Task: estimate the DFT-LDA result for HfAg3NaTe4 (P-43m, #215).
Answer: computed lowest direct bandgap 1.822 eV

Task: estimate the HSE03 result for TaLaN2O (Fmmm, #69) (+3% strain along [100], no Poisson relaxation).
Answer: computed lowest direct bandgap 1.385 eV
In experiments on unstrained TaLaN2O (alloy, Imma), the band gap is 2.0 eV (optical measurement).

Q: What does HSE06 hybrid DFT give for CuAuK4AsP (Cm, #8) (at p = 3 GPa)?
A: The computed lowest direct bandgap is 1.788 eV and the direction-averaged hole mass mh (harmonic mean) is 1.912 m_0.

Q: What does HSE06 hybrid DFT give for SrCaLa2Ag2S6 (Pm)?
A: The computed lowest direct bandgap is 2.220 eV.